lanthanum lutetium aluminum oxide LaLuAl2O6 in I-42m, tetragonal, -1.5% equibiaxial strain in (001) by DFT-PBE -> cell volume per atom 10.4 Å³/atom
NaLiVO2 in Cm, -0.75% uniaxial strain along [010] by MACE-MPA-0 (machine-learned potential) -> cell volume per atom 13.7 Å³/atom
ZrSi5N8 in Pm by DFT-PBE -> cell volume per atom 11.7 Å³/atom
ordered In0.5Ga0.5As0.5P0.5 in Cm, monoclinic by PET-OMat-S (machine-learned potential) -> cell volume per atom 25.1 Å³/atom
SbTiNbO6 in P-1 by DFT-PBEsol -> cell volume per atom 12.2 Å³/atom
NbWS2Se2 in P-6m2, hexagonal, uniaxially strained by +1.5% along [0001] by PBE+D3(BJ) -> cell volume per atom 19.5 Å³/atom
SnSi2O6 in C222 by DFT-PBE -> cell volume per atom 16.5 Å³/atom
antiferrodistortive strontium titanate, -0.75% equibiaxial strain in (001) by DFT-PBEsol -> cell volume per atom 11.7 Å³/atom; vs measured: unstrained SrTiO3 (I4/mcm): volume = 11.84 Å³/atom (diffraction)
intermetallic LaNiAg in P-62m, hexagonal by PET-OMat-S (machine-learned potential) -> cell volume per atom 21.1 Å³/atom
cubic lanthanum titanium trioxide in Pm-3m, cubic, -1.2% equibiaxial strain in (001) by r2SCAN+rVV10 -> cell volume per atom 11.9 Å³/atom; vs measured: unstrained LaTiO3 (Pm-3m): volume = 12.05 Å³/atom (diffraction)
bcc iron by PW91 -> cell volume per atom 11.5 Å³/atom; vs measured: volume = 11.70 Å³/atom (8 K, diffraction)
intermetallic Ag2Zn in I4/mmm, tetragonal by DFT (LDA) -> cell volume per atom 15.1 Å³/atom
MgSn3Zn2O6 in Pm, -0.5% biaxial strain in the (001) plane by PBE+D3(BJ) -> cell volume per atom 15.6 Å³/atom
GaAlN2 in P3m1 by DFT (LDA) -> cell volume per atom 10.7 Å³/atom
TiNb3Li4 in Im-3m, -2% biaxial strain in the (111) plane by DFT (LDA) -> cell volume per atom 14.0 Å³/atom
SiGe in P63/mmc by DFT-PBEsol -> cell volume per atom 17.6 Å³/atom
W3Ge2Si4 in Fmm2 by MACE-MPA-0 (machine-learned potential) -> cell volume per atom 14.1 Å³/atom
AgAlOSe in Pmm2, orthorhombic, at a pressure of 2 GPa by PBE+D3(BJ) -> cell volume per atom 20.6 Å³/atom
ilmenite lithium niobate by AM05 -> cell volume per atom 11.4 Å³/atom; vs measured: volume = 11.26 Å³/atom (diffraction)
ordered Cd0.25Hg0.25Zn0.5Te in I-4, tetragonal, uniaxially strained by +0.75% along [110] by PET-OMat-S (machine-learned potential) -> cell volume per atom 33.0 Å³/atom
yttrium lutetium aluminum oxide YLuAl2O6 in P-3m1, trigonal, -2% equibiaxial strain in (10-10) by DFT-r2SCAN -> cell volume per atom 11.3 Å³/atom
half-Heusler ScPdSb in F-43m, cubic by DFT-PBE -> cell volume per atom 21.6 Å³/atom
tungsten molybdenum sulfide W2MoS9 in Cmmm, orthorhombic, at a pressure of 3 GPa by DFT-PBE -> cell volume per atom 26.9 Å³/atom
ordered Mg0.5Cd0.25Zn0.25O in P4/mmm, tetragonal, -1.5% equibiaxial strain in (100) by DFT-PBE -> cell volume per atom 10.9 Å³/atom